{"compound": "Sr3AlSbO7", "space_group": "I4mm", "method": "DFT (r2SCAN)", "shear modulus [GPa]": 77, "E-modulus [GPa]": 191}
{"compound": "inverse spinel MgFe2O4", "space_group": "P4_122, no. 91", "measured": "MgFe2O4 (alloy, Fd-3m): shear modulus 80.1 GPa (ultrasonics at 300 MPa)", "method": "r2SCAN+U", "shear modulus [GPa]": 83, "E-modulus [GPa]": 217}
{"compound": "lanthanum silver nitride (La2AgN)", "space_group": "Cmcm, no. 63", "method": "DFT (r2SCAN)", "shear modulus [GPa]": 31, "E-modulus [GPa]": 81}
{"compound": "Ti6N5", "space_group": "C2/m", "method": "DFT (r2SCAN)", "shear modulus [GPa]": 161, "E-modulus [GPa]": 397}
{"compound": "KGe3AsP2", "space_group": "Pnma, no. 62", "method": "r2SCAN+rVV10", "shear modulus [GPa]": 16, "E-modulus [GPa]": 37}
{"compound": "KSbSe2", "space_group": "P-1", "method": "r2SCAN+rVV10", "shear modulus [GPa]": 11, "E-modulus [GPa]": 28}
{"compound": "GdHO", "space_group": "F-43m", "method": "DFT (r2SCAN)", "shear modulus [GPa]": 74, "E-modulus [GPa]": 187}
{"compound": "calcium tantalum niobium oxide (CaTa3NbO11)", "space_group": "P6_322, no. 182", "method": "DFT (r2SCAN)", "shear modulus [GPa]": 56, "E-modulus [GPa]": 154}
{"compound": "intermetallic MgHfRh2", "space_group": "P4/mmm, no. 123", "method": "DFT (r2SCAN)", "shear modulus [GPa]": 75.1, "E-modulus [GPa]": 194}
{"compound": "intermetallic CaYPd6", "space_group": "P4/mmm, no. 123", "method": "DFT (r2SCAN)", "shear modulus [GPa]": 39, "E-modulus [GPa]": 106}
{"compound": "TiVC2", "space_group": "R-3m", "method": "DFT (PBEsol)", "shear modulus [GPa]": 218, "E-modulus [GPa]": 526}
{"compound": "barium cobalt oxide (BaCoO2)", "space_group": "P3_121, no. 152", "method": "r2SCAN+U", "shear modulus [GPa]": 32, "E-modulus [GPa]": 85}